Ti₃Mn₃GeAs₂ (P6̄2m) / r2SCAN meta-GGA / ΔHf -0.7 eV atom⁻¹
BaMgMnGe₂ (I4̄m2) / r2SCAN meta-GGA / density ρ 5.14 g/cm^3 / decomposition energy (negative if stable) 33 meV atom⁻¹ / energy of cohesion 3.44 eV atom⁻¹ / N(EF) 0.08 per eV per atom
Ga₂SeS (P3̄m1) / r2SCAN meta-GGA / clamped-ion permittivity ε∞ computed with the r2SCAN functional 6.33; vs lab value: Ga2SeS (alloy, P63/mmc): electronic permittivity 6.21 (single-oscillator fit of optical refractive index)
La2NiFeO6 (C2/m) / PBE+U / ΔHf -2.6 eV atom⁻¹
Co2F3 (R-3c) / r2SCAN+U / net magnetic moment μ 0.0 μB per atom
LaPtPb (P63/mmc) / r2SCAN meta-GGA / shear modulus G 27 GPa / Young's modulus E 73 GPa
ThCo2Sn2 (I4/mmm) / r2SCAN meta-GGA / ΔHf -0.2 eV atom⁻¹
cadmium germanium nitride (I4̄2d) / DD-RSH-CAM with spin-orbit coupling / calculated difference between the lowest direct and fundamental band gaps (E_dir − Eg) in DD-RSH-CAM 0.00 eV
CrMnCoSi (F4̄3m) / r2SCAN meta-GGA / largest atomic magnetic moment 3.22 Bohr magnetons / magnetic polarization J 0.50 T / magnitude of the spin polarisation P at the Fermi energy 100 %
Sr₂NdFe₃O₉ (P3̄c1) / r2SCAN+U / ΔE for O₂ release 1.21 eV per molecule / mass loss as O₂ in the first decomposition step 1.9 %
CaMnTc2O6 (Pc) / HSE06 hybrid DFT / calculated band gap 2.5 eV
SrRh₂Si₂ (I4/mmm), treated as non-magnetic / r2SCAN meta-GGA / B0 92 GPa
1T-NbSe2 (P-3m1) / vdW-DF-cx / net magnetic moment μ 0.0 μB per atom
ellisite (Tl₃AsS₃) (R3m) / r2SCANh / calculated Eg^dir 1.92 eV / calculated band gap in the presence of spin-orbit coupling 1.75 eV / density ρ 6.68 g/cm^3 / decomposition energy (negative if stable) 5 meV atom⁻¹; vs lab value: density 7.1 g/cm³ (ellisite, synthetic)
NiIrP (P4/nmm) / r2SCAN meta-GGA / density ρ 12.97 g/cm^3 / energy of cohesion 5.48 eV atom⁻¹ / N(EF) 0.086 per eV per atom
CsLiCd₂S₃ (P222₁) / r2SCAN meta-GGA / density ρ 4.21 g/cm^3 / energy of cohesion 2.97 eV atom⁻¹
Sr₄AsS₂ (Cmmm) / r2SCAN+rVV10 / net magnetic moment μ 0.1 μB per atom
CoNi₃H (Pm3̄m) / DFT (PBEsol) / density ρ 8.92 g/cm^3 / N(EF) 1.42 per eV per atom
AgMnF4 (P21/c) / r2SCAN+rVV10 / V/N 13 A^3/atom
LiLuIn₂ (Fm3̄m) / r2SCAN meta-GGA / V/N 23 A^3/atom
CuBe₃ (P6₃/mmc) / DFT (PBE) / calculated band gap 0.0 eV
RbMn₂F₆ (R3̄m) / r2SCAN+U / net magnetic moment μ 1.0 μB per atom
Ti2Fe3Sb2 (R3m) / r2SCAN meta-GGA / V/N 15 A^3/atom
V₂Cr₂Si₃B₂ (Cmmm) / DFT (PBE) / net magnetic moment μ 0.0 μB per atom
OsRe2S4Cl2 (C2/m) / DFT (PBE) / V/N 31 A^3/atom
Mg(ClO₄)₂·2H₂O (P1̄) / HSE06+D3 / V/N 11 A^3/atom
SrAlSiN₃ (Cc) / DFT (PBE) / net magnetic moment μ 0.0 μB per atom
titanium nitride iodide (Pca2₁) / r2SCAN+rVV10 / exfoliation energy per unit area 14.0 meV Å⁻²
YbPdIn2 (Cmcm) / r2SCAN meta-GGA / B0 75 GPa
CsUNbO6 (P21/c) / r2SCAN+U / calculated band gap 2.9 eV
RbScF₄ (Cmcm) / r2SCAN+rVV10 / ΔHf -3.9 eV atom⁻¹
iron diindium tetraselenide (R3m) / r2SCAN+rVV10 / density ρ 5.48 g/cm^3 / decomposition energy (negative if stable) 72 meV atom⁻¹ / energy of cohesion 3.52 eV atom⁻¹ / N(EF) 0.16 per eV per atom